First-principles data

[r2SCAN meta-GGA] L12 Fe3Ga (Pm-3m): stiffness matrix element C44 = 129.8 GPa, largest atomic spin magnetic moment = 2.592 Bohr magnetons, VRH Poisson's ratio = 0.340 [experiment: Fe3Ga (Fm-3m): ordered moment = 2.18 μB (for Fe, 298 K, site D)]
[mBEEF] hexagonal AuCoS2 (#194), point defect Ir_Co, 1 out of 8: theoretical largest eigenvalue gap in the neighborhood of the Fermi level = 0.808 eV, theoretical energy gap between occupied and unoccupied states = 0.808 eV
[DFT (PBEsol)] SrRh2SiAs (I4mm), (100) surface, 8.2 Å film: density of states within about 0.2 eV of the Fermi energy = 0.572 states/eV per atom
[SG4] orthorhombic Ba2Rh3PdSb4 (#21): density of states within about 0.4 eV of the Fermi energy = 0.656 states/eV per atom
[HSE06 hybrid DFT] AuPd2InSn2, (10-10)-oriented slab, slab thickness of about 12 Å, surface indexed in the ordered cell: theoretical band gap = 0.00 eV
[r2SCAN+D3(BJ)] 1T'-MoTe2: formation energy from the elements = -0.28 eV/atom [experiment: formation enthalpy = -84 kJ/mol (powder, 298.15 K, quoted from O'Hare and Hope)]
[GAM] Hf2AgCu (P4mm), (110) surface, 14.1 Å film: density of states within about 0.2 eV of the Fermi energy = 0.665 states/eV per atom
[TM] rhombohedral Au3InSnBi (#146): density of states within about 0.4 eV of the Fermi energy = 0.424 states/eV per atom
[DFT-LDA] cubic Hf2Ir6B (#225): density of states within about 0.4 eV of the Fermi energy = 0.378 states/eV per atom
[DFT (PBEsol)] orthorhombic Y7Ni2Se2 (#44): formation energy from the elements = -0.84 eV/atom
[r2SCAN meta-GGA] tetragonal CrCo5As (#123), point defect V_As^×, simulation box of 28 atoms: density of states within about 0.4 eV of the Fermi energy = 1.050 states/eV per atom, spin polarisation of the electronic states near the Fermi level = -14.45 %, total magnetization of the cell = 30.39 Bohr magnetons, largest atomic spin magnetic moment = 1.710 Bohr magnetons
[vdW-DF3-opt1] (10-10) hexagonal Hf6CuTe2 surface (#189), t_film = 6.5 Å: density of states within about 0.2 eV of the Fermi energy = 1.421 states/eV per atom
[DFT-LDA] (11-20) rhombohedral MgTiN2 surface (#166), t_film = 13.5 Å: theoretical min. direct gap = 0.561 eV
[HSE06 hybrid DFT] orthorhombic ordered PbS0.875Se0.125 (#65), point defect Pb_S^× (site 1 of 3), simulation box of 32 atoms: theoretical energy gap between occupied and unoccupied states = 0.000 eV
[r2SCAN+D3(BJ)] tetragonal MgAuSb (#119), point defect V_Au^×, -2% biaxial (001) strain, 24-atom supercell, elemental reference states (remark: doubtful: it includes the strain energy of another functional's geometry): defect formation enthalpy ΔH_f = 0.68 eV
[DFT (PBEsol)] monoclinic CaPt3P (#12), point defect V_Pt^× (9-fold site), 30-atom supercell, elemental reference states: defect formation enthalpy ΔH_f = 0.93 eV
[DFT (PBEsol)] (0 0 1) monoclinic Sr2VN3 surface (#15), t_film = 18.3 Å: valence band maximum below the vacuum level = 3.99 eV
[r2SCAN meta-GGA] cubic LaCr4Cu3O12 (#204), point defect B_O, 1 out of 24 (remark: doubtful): relative change in volume per atom = 3.039 %
[HSE06 hybrid DFT] monoclinic Cu6Zn3Sn3S8Se4 (#8), point defect Cd_Zn (site 1 of 3), 1 out of 6: theoretical largest eigenvalue gap in the neighborhood of the Fermi level = 1.015 eV, theoretical energy gap between occupied and unoccupied states = 1.015 eV
[HSE06 hybrid DFT] orthorhombic IrGaAl4 (#70), point defect Fe_Ir, 1 out of 4: density of states within about 0.4 eV of the Fermi energy = 0.317 states/eV per atom
[DFT (PBEsol)] tetragonal RuCo4Si5 (#123): stiffness matrix element C33 = 407.4 GPa, stiffness matrix element C44 = 69.96 GPa, VRH Poisson's ratio = 0.367, polycrystalline P-wave velocity = 6.812 km s⁻¹, transverse acoustic velocity v_T in polycrystalline form = 3.126 km s⁻¹, elastic-constant Debye temperature T_D = 474.4 K
[PET-OMat-S (machine-learned potential)] (1 1 0) orthorhombic Co3Cu2Al8 surface (#65), t_film = 6.5 Å: surface formation energy = 1.30 J m-2
[r2SCAN meta-GGA] (11-20) rhombohedral SrMnF6 surface (#166), t_film = 10.7 Å: valence band maximum below the vacuum level = 9.02 eV
[HISS] ZnMoN2 (P63/mmc), (11-20) surface, 5.8 Å film: theoretical band gap = 1.08 eV